Simulation summary

With DFT (PBEsol), we obtain for the Y-Zn-Ga compound YZnGa3 in I4mm a volume per atom of 18.1 Å³ per atom.

With SevenNet-l3i5 (machine-learned potential), we obtain for the Fe-Co-Pd compound FeCo2Pd3 in Cm (remark: doubtful) a volume per atom of 13.5 Å³ per atom.

In the lab, Rb2AgNbSe4 (Fddd) shows a volume of 32.20 Å³/atom (diffraction). With PET-OMat-S (machine-learned potential), we obtain for the rubidium silver niobium selenide Rb2AgNbSe4 in Fddd a volume per atom of 34.3 Å³ per atom.

Calculations on the Zr-Nb-Au compound ZrNb5Au2 in P-4m2 with MACE-MPA-0 (machine-learned potential) yield a volume per atom of 18.2 Å³ per atom.

When InTe (Fm-3m) is measured, the volume is 29.22 Å³/atom (diffraction). Calculations on the indium telluride InTe in R-3m with SevenNet-l3i5+D3(BJ) (machine-learned potential) yield a volume per atom of 35.2 Å³ per atom.

With DFT (PBEsol), we obtain for FePd2Zn in P4/mmm a volume per atom of 13.5 Å³ per atom.

With r2SCAN meta-GGA, we obtain for the Ca-Y-Cu-Ga compound CaYCu2Ga4 in Amm2 a volume per atom of 17.7 Å³ per atom.

Calculations on PdTl2F6 in P-3m1 with DFT-LDA yield a volume per atom of 14.3 Å³ per atom.

With r²SCAN+rVV10, we obtain for La3Bi2Te in P-3m1 a volume per atom of 35.5 Å³ per atom.

Calculations on the Co-Rh-Ni-Al compound Co4RhNiAl6 in Imm2 with HISS (remark: doubtful) yield a volume per atom of 12.2 Å³ per atom.

With DFT (PBEsol), we obtain for the Pt-Ni compound Pt4Ni5 in I4/mmm a volume per atom of 12.6 Å³ per atom.

Calculations on W2O3I4 in C2/m with r²SCAN+rVV10 yield a volume per atom of 25.7 Å³ per atom.

Calculations on Sc4SbTe4 in C2/m with HSE06 hybrid DFT yield a volume per atom of 27.7 Å³ per atom.

With SevenNet-l3i5 (machine-learned potential), we obtain for Ba2Zn2O2SeTe in P3m1 a volume per atom of 25.2 Å³ per atom.

As measured, Cr3C2 (Pnma) has a volume of 9.02 Å³/atom (diffraction). Calculations on the chromium carbide Cr3C2 in Cmcm with r2SCAN meta-GGA yield a volume per atom of 8.9 Å³ per atom.

With DFT-LDA, we obtain for the strontium magnesium fluoride SrMg2F6 in P-31m a volume per atom of 13.1 Å³ per atom.

As measured, LuVO4 (I41/amd) has a volume of 12.80 Å³/atom (298 K, diffraction). With CHGNet 0.3.0 (machine-learned potential), we obtain for scheelite-type LuVO4 in I41/a a volume per atom of 11.6 Å³ per atom.

Calculations on the Y-Co-Ir-Pd compound Y4CoIrPd in P2/m with HSE06 hybrid DFT yield a volume per atom of 22.2 Å³ per atom.

Calculations on the barium lanthanum palladium phosphide BaLaPd2P2 in P-3m1 with DFT (PBEsol) yield a volume per atom of 22.0 Å³ per atom.

Calculations on OsHCl6 in C2/m with HSE06+D3 yield a volume per atom of 25.2 Å³ per atom.

Calculations on PdPtOCl2 in C2/c with MACE-MPA-0 (machine-learned potential) (remark: doubtful: it relaxed to a cell whose proportions differ from the given one's by over 8%) yield a volume per atom of 22.1 Å³ per atom.

Calculations on Ni3PtTiSi3 in Cmm2 with DFT (PBEsol) yield a volume per atom of 12.4 Å³ per atom.

Calculations on the Ru-Co-Ni compound Ru2CoNi in Pmmm with DFT (PBEsol) yield a volume per atom of 11.9 Å³ per atom.

As measured, Ta (P-421m) has a volume of 18.34 Å³/atom (diffraction). With EAM (force field), we obtain for Ta in Pm-3n a volume per atom of 18.5 Å³ per atom.